Computed values

When Ge (Fd-3m) is measured, the volume is 22.64 Å³/atom (298 K, diffraction). LAK predicts that diamond-cubic Ge in Fd-3m has a volume of 24.2 Å³ per atom.